Calculations on monoclinic InSe (+2.25% biaxial strain in the (010) plane, other dimensions held) with PET-OMAD-S+D3(BJ) (machine-learned potential) yield a lowest optical phonon at the zone centre (negative if imaginary) of 43.86 cm⁻¹.
Calculations on ordered Ba₀.₅Ca₀.₅F₂ (R3̄m) (+0.75% biaxial strain in the (11-20) plane) with HSE06@PBE yield a calculated smallest direct gap of 8.811 eV.
With GGA-PBE, we obtain for TiMnFe₄ (P6̄m2) (remark: doubtful) a net moment of 1.6 μB per atom.
Calculations on ordered W₀.₅Mo₀.₅O₃ (P4cc) (+0.5% biaxial strain in the (001) plane) with GGA-PBEsol yield a strain normal to the (001) plane of -0.156 %.
With LDA, we obtain for MnCoPdNi (Pmmm) a net moment of 1.3 μB per atom.
Calculations on BaTiO₃ (Amm2) (+1% biaxial strain in the (001) plane) with PBE0 yield a calculated band gap of 4.3 eV. When unstrained BaTiO3 (tetragonal, P4mm) is measured, the band gap is 3.3 eV.
Calculations on SrBiSbO₆ (P312) (at 20 GPa) with GGA-PBEsol yield a mean electron mass of 0.40 electron masses.
Calculations on Sr₂RuSnO₆ (C2/m) (-0.5% uniaxial strain along [100]) with GGA-PBEsol yield a volume of 13 Å³ per atom.
With PW91, we obtain for CsGeI₂Br (Pmmm) a volume of 41 Å³ per atom.
With GFN1-xTB (tight binding), we obtain for CSi₅N₈ (F4̄3m) an elastic constant C44 of 212.9 GPa, a Poisson's ratio (Hill average) of 0.204, a Vickers hardness (empirical estimate) of 30.75 GPa, a longitudinal speed of sound in a polycrystal of 12.02 km/s, a transverse speed of sound in a polycrystal of 7.326 km/s and an elastic Debye temperature of 1191 K.
Calculations on ordered In₀.₈Ga₀.₂As (I4̄m2) with PET-OMAD-S (machine-learned potential) yield a lowest optical phonon at the zone centre (negative if imaginary) of 42.15 cm⁻¹.
With HSE06@PBE, we obtain for ordered MoS₁.₇₅Se₀.₂₅ (Cm) (+1% uniaxial strain along [010]) a calculated band gap of 1.3 eV.
With PET-OMAD-S (machine-learned potential), we obtain for rock-salt VC (at 3 GPa) a bulk modulus of 304 GPa.
Calculations on In₅GaAs₆ (P4̄m2) with r²SCAN yield an energy of formation of -0.4 eV per atom.
With PET-OMAD-S (machine-learned potential), we obtain for stannite Cu2CdGeSe4 (I-42m) (-1.5% biaxial strain in the (110) plane) an energy relative to the unstrained cell of 3.306 meV/atom and a mean in-plane stress, positive in tension of -1.563 GPa.
With GGA-PBE, we obtain for BaScGeH (P6̄m2) an energy of formation of -0.5 eV per atom.
With LDA, we obtain for CuAsTe (Pnma) a volume of 24 Å³ per atom.
With r²SCAN, we obtain for beta′-AgZn (Pm3̄m) a volume of 16 Å³ per atom. Experimentally, it has a volume of 15.72 Å³/atom (diffraction).
With MACE-MPA-0 (machine-learned potential), we obtain for CdGeN₂ (P3m1) (+3% biaxial strain in the (10-10) plane) a volume of 14 Å³ per atom.
Calculations on a sheet of BiSbS3 with GGA-PBEsol yield a mean electron mass of 0.15 electron masses.
With HSE06@PBE, we obtain for ZnInAlS₄ (I4̄) (on the lattice of ZnGaAlS4) a calculated band gap of 3.5 eV.
With HSE06@PBE, we obtain for ordered In₀.₅Al₀.₅N (P3m1) (on the lattice of GaAlN2) a calculated smallest direct gap of 1.920 eV. Experimentally, In0.5Al0.5N (alloy, wurtzite, P63mc) has an optical gap of 2.56 eV (film, sputtered on sapphire, degenerate n-type 10^20-10^21 cm-3, Burstein-Moss shifted).
With SevenNet-0 (machine-learned potential), we obtain for NaSbSe₂ (R3̄m) a bulk modulus of 37 GPa.
Calculations on NbP (I4₁md) with LAK yield a volume of 17 Å³ per atom.
Calculations on In4AlSb5 (R3m) with PET-OMAD-S (machine-learned potential) yield an energy of formation of -0.1 eV per atom.
With LDA, we obtain for Fe₂Co₅ (I4/mmm) (-1.5% biaxial strain in the (001) plane, other dimensions held) (remark: doubtful) a mean distance to the nearest neighbour of 2.355 Å, a shortest distance from Fe to its first shell of neighbours of 2.355 Å and a longest distance from Fe to its first shell of neighbours of 2.384 Å.
Calculations on Pb₃CdTe₄ (P4/mmm) with GGA-PBEsol yield a volume of 32 Å³ per atom.
With r²SCAN, we obtain for Ti₂MoNbRu₄ (Pmmm) (-1.2% biaxial strain in the (100) plane) a density of states within about 0.2 eV of the Fermi level of 0.751 states/eV per atom, an energy relative to the unstrained cell of 5.916 meV/atom and a mean in-plane stress, positive in tension of -5.313 GPa.
Calculations on bcc Fe with SevenNet-l3i5 (machine-learned potential) yield a longitudinal speed of sound in a polycrystal of 4.703 km/s, a transverse speed of sound in a polycrystal of 2.649 km/s and an elastic Debye temperature of 388.9 K. As measured, it has a longitudinal speed of sound of 5.97 km/s (polycrystal, 300 K, inelastic X-ray scattering), a transverse speed of sound of 3.22 km/s (soft iron) and a Debye temperature of 457 K (single crystal, calorimetric, heat capacity Debye fit).
Calculations on Ta2Al3C4 (P63/mmc) (at 10 GPa) with r²SCAN yield a change in volume of -3.979 %.
With SevenNet-l3i5 (machine-learned potential), we obtain for ordered Zr₀.₄Ti₀.₆N (C2/m) a shear modulus (Hill average) of 133.3 GPa and a Young's modulus (Hill average) of 338.2 GPa.
Calculations on GeSi₂ (P3̄m1) (+2% biaxial strain in the (0001) plane, other dimensions held) with HSE06@PBE yield a calculated band gap of 1.0 eV.